Calculated properties

Q: What does GGA-PBEsol give for AgBaBi [#194] (ε<sub>biax</sub> = +3% in the (11-20) plane, all other strains zero)?
A: The average nearest-neighbour interatomic distance is 3.147 Å, the minimum first-shell distance around Ba is 3.695 Å and the maximum first-shell bond length around barium is 3.768 Å.

Q: What does GGA-PBEsol give for Co2OS [Pmmn] (on the lattice of Mg2OS)?
A: The calculated VBM–CBM gap is 0.00 eV.

Q: What does PET-OMAD-S (machine-learned potential) give for Be<sub>4</sub>Cd<sub>2</sub>Se<sub>3</sub>Te<sub>3</sub> [#156] (+1.6% biaxial strain parallel to (0001))?
A: The total energy per atom referenced to zero strain is 3.766 meV per atom and the average in-plane normal stress (+ tensile, − compressive) is 1.599 GPa.

Task: estimate the GGA-PBEsol result for Cu3AsS4 [I-42m] (at 1.5 GPa).
Answer: atomic volume 17.5 Å^3/atom
Experiment gives Cu3AsS4 (Pmn21) at ambient pressure a volume of 18.27 Å³/atom (diffraction).

Task: estimate the r2SCAN+rVV10 result for As<sub>6</sub>MoTa<sub>2</sub> [#21].
Answer: DOS within ~0.2 eV of E<sub>F</sub> 0.425 states/eV per atom

Task: estimate the PET-OMat-S (machine-learned potential) result for LuNiO<sub>3</sub> [#62] (sheared by +6.75% between the [010] and [100] axes).
Answer: total energy per atom referenced to zero strain 14.33 meV per atom and shear stress 6.403 GPa

Q: What does vdW-DF3-opt2 give for Ta2Au2C [R-3m]?
A: The E<sub>f</sub> is -0.39 eV per atom.

Task: estimate the GGA-PBEsol result for Nb<sub>5</sub>Pb [#65] (sheared by +2.4% between the [001] and [100] axes).
Answer: calculated VBM–CBM gap 0.00 eV

Q: What does PET-MAD-S 1.6+D3(BJ) (machine-learned potential) give for C<sub>6</sub>H<sub>18</sub>SSi<sub>2</sub> [#15] (6 GPa)?
A: The atomic volume is 7.4 Å^3/atom.
Experiment gives C6H18SSi2 (C2/c) at ambient pressure a volume of 10.43 Å³/atom (100 K, diffraction).

Task: estimate the LDA result for BiSc<sub>3</sub>Te<sub>2</sub> [#71].
Answer: DOS within ~0.2 eV of E<sub>F</sub> 0.680 states/eV per atom

Q: What does GGA-PBEsol give for Fe<sub>3</sub>Hf<sub>4</sub>Pt [#123]?
A: The DOS within ~0.2 eV of E<sub>F</sub> is 0.549 states/eV per atom.

Q: What does GGA-PBEsol give for Ag<sub>5</sub>Au<sub>5</sub>Pt<sub>2</sub> [#47]?
A: The atomic volume is 16.5 Å^3/atom.

Q: What does PET-OMat-S (machine-learned potential) give for Be<sub>3</sub>MgSe<sub>4</sub> [#215] (+1.5% biaxial strain parallel to (001))?
A: The atomic volume is 20.0 Å^3/atom.

Q: What does vdW-DF3-opt1 give for NaLiBeGeSe4 [I-4]?
A: The calculated direct gap E<sub>g</sub>,dir is 2.339 eV.

Task: estimate the GGA-PBEsol result for Nb6V [R-3] (+0.75% biaxial strain in the (0001) plane).
Answer: DOS within ~0.2 eV of E<sub>F</sub> 1.483 states/eV per atom, total energy per atom referenced to zero strain 1.019 meV per atom and average in-plane normal stress (+ tensile, − compressive) 1.180 GPa

Q: What does RPA@r2SCAN give for CuPt [#59] (remark: doubtful: it includes the strain energy of another functional's geometry)?
A: The E<sub>f</sub> is -0.11 eV per atom.

Q: What does r²SCAN give for In7Te [Fm-3m] (-1.6% uniaxial strain along [111]) (remark: doubtful: the k-mesh, or the interpolation on it, may be too coarse)?
A: The DOS within ~0.2 eV of E<sub>F</sub> is 0.353 states/eV per atom, the total energy per atom referenced to zero strain is 1.179 meV per atom and the σ (uniaxial, tension positive) is -0.862 GPa.

Task: estimate the r²SCAN result for Au<sub>2</sub>BaCu<sub>2</sub>Mg<sub>6</sub> [#38].
Answer: DOS within ~0.4 eV of E<sub>F</sub> 0.505 states/eV per atom

Q: What does HSE give for α-AgGaO<sub>2</sub> (+1.5% biaxial strain parallel to (0001))?
A: The CBM effective mass is 0.35 m₀.

Task: estimate the SevenNet-l3i5 (machine-learned potential) result for Ca<sub>2</sub>Ni<sub>3</sub> [#164].
Answer: c<sub>44</sub> 8.30 GPa and Poisson's ratio (Voigt–Reuss–Hill average) 0.314

Q: What does WC give for antiperovskite Ba<sub>3</sub>OSn [#221]?
A: The atomic volume is 31.6 Å^3/atom.
Experimentally, it has a volume of 32.34 Å³/atom (diffraction).

Task: estimate the revTPSS result for AuSnSb [F-43m] (remark: doubtful).
Answer: DOS within ~0.4 eV of E<sub>F</sub> 0.346 states/eV per atom

Q: What does r²SCAN give for Ge<sub>4</sub>Lu<sub>3</sub>Sc [#8]?
A: The a-axis lattice constant is 8.239 Å, the lattice parameter b is 7.687 Å, the cell length c is 5.573 Å, the density ρ is 8.712 g/cc, the average nearest-neighbour interatomic distance is 2.743 Å and the lattice parameter β (conventional cell) is 111.7 degrees.

Q: What does r2SCAN+D3(BJ) give for Al<sub>5</sub>Ga<sub>3</sub>N<sub>8</sub> [#6] (Pm ordering, 50% unlike pairs)?
A: The calculated direct gap E<sub>g</sub>,dir is 3.915 eV.